Computed values

When KCaCO$_{3}$F (No. 187) (-1.2% biaxial strain in the (0001) plane) is calculated with WC, the cell volume per atom is 13.9 Å³ per atom. When unstrained KCaCO3F (P-6m2) is measured, the volume is 14.32 Å³/atom (293 K, diffraction).
We ran PBEsol on ilmenite-type MgTiO$_{3}$ (at 9 GPa) and found that its cell volume per atom is 9.7 Å³ per atom. When MgTiO3 (R-3) at ambient pressure is measured, the volume is 10.25 Å³/atom (diffraction).
When Au (Im-3m) is calculated with EAM (force field), the cell volume per atom is 17.3 Å³ per atom. Experimentally, Au (Fm-3m) has a volume of 16.96 Å³/atom (diffraction).
We ran revPBE+D3(BJ) on LiBSe$_{2}$ (No. 156) (+3% biaxial strain in the (0001) plane) and found that its cell volume per atom is 18.1 Å³ per atom.
When BaCaRuO4 (I4mm) (-3% biaxial strain in the (001) plane) is calculated with PBEsol, the cell volume per atom is 13.0 Å³ per atom.
When Pd is calculated with PBEsol, the cell volume per atom is 14.6 Å³ per atom. When it is measured, the volume is 14.71 Å³/atom (diffraction).
We ran rev-vdW-DF2 on Mo2Co (Fm-3m) (at 8 GPa) and found that its cell volume per atom is 15.0 Å³ per atom.
We ran r2SCAN+rVV10 on rock salt SnSe and found that its cell volume per atom is 26.8 Å³ per atom. Experiment gives it a volume of 27.27 Å³/atom (diffraction).
We ran PBEsol on In2GaAlP4 (I-4) (+1% biaxial strain in the (100) plane) and found that its cell volume per atom is 22.9 Å³ per atom.
When Ba2AlTaO6 (P4/mmm) is calculated with MACE-MPA-0+D3(BJ) (machine-learned potential), the cell volume per atom is 13.1 Å³ per atom.
We ran rigid-ion Morse (force field) on Mg2Zn3O5 (Cm) (-1% biaxial strain in the (001) plane) and found that its cell volume per atom is 11.8 Å³ per atom.
We ran r2SCAN on In2AlSb3 (P-3m1) and found that its cell volume per atom is 26.6 Å³ per atom.
When alpha-Ga (-1% uniaxial strain along [010]) is calculated with PBEsol, the cell volume per atom is 19.3 Å³ per atom. As measured, unstrained Ga (Cmce) has a volume of 19.47 Å³/atom (diffraction).
When LiNbF$_{3}$ (No. 194) is calculated with PET-OMat-S (machine-learned potential), the cell volume per atom is 18.8 Å³ per atom.
When PtNiCu$_{2}$Al$_{4}$ (No. 47) is calculated with PBE, the cell volume per atom is 13.4 Å³ per atom.
When BaAl$_{4}$ (No. 139) (at 2 GPa) is calculated with optB86b-vdW, the cell volume per atom is 22.7 Å³ per atom.
We ran LDA on body-centered tetragonal ZnO (at 1.5 GPa) and found that its cell volume per atom is 11.8 Å³ per atom. In the lab, ZnO (P63mc) at ambient pressure shows a volume of 11.80 Å³/atom (diffraction).
We ran PBEsol on InAuO (Cmme) and found that its cell volume per atom is 19.7 Å³ per atom.
We ran PET-OMat-S (machine-learned potential) on Ir4GeSi3 (Pm) and found that its cell volume per atom is 14.9 Å³ per atom.
We ran PET-OMAD-S+D3(BJ) (machine-learned potential) on Mo$_{4}$SSe$_{5}$Te$_{2}$ (No. 6) (-2.25% uniaxial strain along [010]) and found that its cell volume per atom is 19.1 Å³ per atom.
When Y3ScIn2N6 (Pmmm) (+3% biaxial strain in the (001) plane) is calculated with r2SCAN, the cell volume per atom is 14.2 Å³ per atom.
We ran PBE on NbMoN$_{2}$ (No. 164) (-3% uniaxial strain along [0001]) and found that its cell volume per atom is 10.3 Å³ per atom.
We ran PBE on TiTaRuCu (F-43m) (at 6 GPa) and found that its cell volume per atom is 14.8 Å³ per atom.
We ran RPBE on In$_{2}$GaAlO$_{6}$ (No. 146) and found that its cell volume per atom is 11.4 Å³ per atom.
When CaGa$_{2}$Se$_{4}$ (No. 82) is calculated with PW91, the cell volume per atom is 27.2 Å³ per atom. When CaGa2Se4 (Fddd) is measured, the volume is 25.00 Å³/atom (diffraction).
We ran SevenNet-l3i5 (machine-learned potential) on Lu$_{2}$O$_{3}$ (No. 167) and found that its cell volume per atom is 13.6 Å³ per atom. In the lab, Lu2O3 (I213) shows a volume of 14.02 Å³/atom (diffraction).
When Sn3SSe2 (Immm) is calculated with PBE, the cell volume per atom is 26.8 Å³ per atom.
We ran PBEsol on CaGa2As2 (P21/c) and found that its cell volume per atom is 22.1 Å³ per atom.
We ran r2SCAN on PbSrSn$_{2}$O$_{6}$ (No. 187) (at 3 GPa) and found that its cell volume per atom is 14.7 Å³ per atom.
When MgCdGe$_{2}$O$_{4}$ (No. 6) is calculated with PBE, the cell volume per atom is 14.8 Å³ per atom.
We ran PET-OMat-S (machine-learned potential) on Rh$_{2}$P (No. 62) and found that its cell volume per atom is 13.5 Å³ per atom. In the lab, Rh2P (Fm-3m) shows a volume of 13.85 Å³/atom (diffraction).
When lithium niobite (LiNbO$_{2}$) (+2% biaxial strain in the (0001) plane) is calculated with r2SCAN, the cell volume per atom is 9.8 Å³ per atom. When unstrained LiNbO2 (P63/mmc) is measured, the volume is 9.66 Å³/atom (diffraction).